First-principles data

crystal & symmetry & case & functional & remark & result & measured \\
\hline
Cd1 S3 Si1 & R-3, #148 & - & MACE-MPA-0 (machine-learned potential) & - & formation energy from the elements -0.4 eV/atom & - \\
strontium telluride & P6$_3$/mmc, #194 & +2.4% uniaxial deformation along [11-20], cell otherwise fixed & r²SCAN & - & mean nearest-neighbour distance 3.387 Å; minimum first-shell distance around Te 3.387 Å; longest center-to-vertex distance in the Te coordination polyhedron 3.403 Å & - \\
Hf2AlGe2 & C2/m & - & SOGGA & - & average volume per atom 17 Å³ per atom & - \\
Bi5 Ga3 In2 & I-4m2, #119 & - & optB88-vdW & - & density of states within about 0.2 eV of the Fermi energy 0.163 states/eV per atom & - \\
CaSb2SnO6 & R3 & - & PBEsol & - & a-axis lattice constant 5.915 Å; cell parameter along the c axis 15.53 Å; density 5.275 g/cc; mean nearest-neighbour distance 2.055 Å; minimum first-shell distance around O 2.022 Å; longest center-to-vertex distance in the O coordination polyhedron 2.209 Å & - \\
Ru3 Si2 Zn1 & P4/mmm, #123 & - & PET-MAD-S 1.6 (machine-learned potential) & - & average volume per atom 13 Å³ per atom & - \\
ZnSnSe & P3m1 & on the lattice of HgSnSe & AM05 & - & density of states within about 0.2 eV of the Fermi energy 0.287 states/eV per atom; average Fermi velocity 6.231 10⁵ m/s & - \\
S3 Se1 Ti1 W1 & P3m1, #156 & - & PBEsol & - & computed band-gap energy 0.0 eV & - \\
BaSrMg2 & P4/mmm & - & r²SCAN & without LO-TO splitting & highest-frequency Γ mode without LO–TO splitting 163 cm⁻¹ & - \\
Nb1 O5 V1 & Ama2, #40 & - & r²SCAN & - & average volume per atom 20 Å³ per atom & - \\
Cu2NiSnS4 & I-4 & - & PBEsol & - & density of states within about 0.2 eV of the Fermi energy 0.698 states/eV per atom; spin polarization ratio near the Fermi energy -14.37 %; maximum local spin moment 0.378 Bohr magnetons & - \\
As2 Ga1 In1 Mg4 N8 & Pm, #6 & with the lattice vectors of Mg$_4$InGaSb$_2$N$_8$ & HSE06 & - & computed band-gap energy 2.6 eV & - \\
C2 Mo1 Si1 W2 & Cm, #8 & - & HSE06 & doubtful: it includes the strain energy of another functional's geometry & formation energy from the elements 0.1 eV/atom & - \\
α-N & Pa-3 & at 3 GPa & rVV10 & doubtful: the result may have an error that comes from the set-up or the analysis & min. optical phonon freq. at Γ (imag. as negative) 24.83 cm⁻¹ & - \\
Cd2 Hg2 S5 Zn1 & R3m, #160 & -1.5% equibiaxial strain in (0001) & HSE06 & - & average volume per atom 24 Å³ per atom & - \\
Ba2 Cl2 La2 O1 S3 & Pm, #6 & - & PBEsol & doubtful & hole effective mass (harmonic mean over directions) 3.213 m0 & - \\
lithium orthovanadate & P-43m, #215 & - & DSH & - & computed band-gap energy 7.7 eV & Li3VO4 (Pmn21): optical gap 3.87 eV (single crystal, UV-visible transmission edge) \\
Mo3 V5 & P4/mmm, #123 & with the lattice vectors of Ta$_5$Mo$_3$ & HSEsol+SOC & - & density of states within about 0.2 eV of the Fermi energy 1.114 states/eV per atom & - \\
Mg3ZnSe4 & Amm2 & - & HSE06 & - & formation energy from the elements -1.3 eV/atom & - \\
Cd4 Mg1 Se5 & I-4, #82 & - & evGW0@PBEsol & - & computed band-gap energy 1.8 eV & - \\
Al3 Cu2 Ni1 & Cmmm, #65 & with the lattice vectors of PtCu$_2$Al$_3$ & r²SCAN & - & resistivity ρ at 300 K 9 micro-ohm cm & - \\
N4 Ta1 W3 & Pm, #6 & - & HSE06 & - & density of states within about 0.2 eV of the Fermi energy 0.432 states/eV per atom & - \\
In1 S1 Sc2 & R3m, #160 & - & PBEsol & doubtful & average Fermi velocity 3.585 10⁵ m/s & - \\
Br4 Cu2 Zn1 & P-42m, #111 & under 4.5 GPa pressure & HSE06 & without LO-TO splitting & highest-frequency Γ mode without LO–TO splitting 230 cm⁻¹ & - \\
C3 Ti4 & R3m, #160 & with the lattice vectors of Mo$_4$C$_3$ & PBEsol & - & mean nearest-neighbour distance 2.065 Å; avg. 1NN shell distance (Ti site) 2.112 Å & - \\
Cd1 Mg2 O4 Zn1 & P3m1, #156 & - & PBEsol+D3(BJ) & - & formation energy from the elements -2.0 eV/atom & - \\
Al2 V1 Zr1 & P4/mmm, #123 & - & HSE06 & - & min. optical phonon freq. at Γ (imag. as negative) 112.3 cm⁻¹ & - \\
Au1 C2 Sn1 Zr4 & P-6m2, #187 & - & PBEsol & - & isotropic shear modulus μ (Hill approximation) 68.22 GPa; VRH Young's modulus 177.6 GPa; elastic tensor component C$_{11}$ 256.5 GPa; elastic tensor component C$_{12}$ 93.22 GPa; elastic tensor component C$_{13}$ 96.07 GPa; elastic tensor component C$_{33}$ 260.2 GPa & - \\
Al1 As1 Ga1 N1 & Cc, #9 & - & PBEsol & without LO-TO splitting & highest-frequency Γ mode without LO–TO splitting 652 cm⁻¹ & - \\
epsilon-indium sulfide & - & -1% equibiaxial strain in (11-20) & HSE06 & - & a-axis lattice constant 6.554 Å; cell parameter along the c axis 17.49 Å; density 4.940 g/cc; mean nearest-neighbour distance 2.546 Å; minimum first-shell distance around S 2.542 Å; longest center-to-vertex distance in the S coordination polyhedron 2.718 Å & unstrained In2S3 (R-3c): a = 6.561, c = 17.57 Å (diffraction); unstrained In2S3 (β, I41/amd): density 4.61 g/cm³ \\
strontium hafnate & Cmcm, #63 & - & HSE06 & - & computed band-gap energy 5.6 eV & SrHfO3 (cubic perovskite, Pm-3m): band gap 6.1 eV \\
Cd1 S1 Te4 Zn4 & I-4, #82 & - & LDA & without LO-TO splitting & highest-frequency Γ mode without LO–TO splitting 298 cm⁻¹ & - \\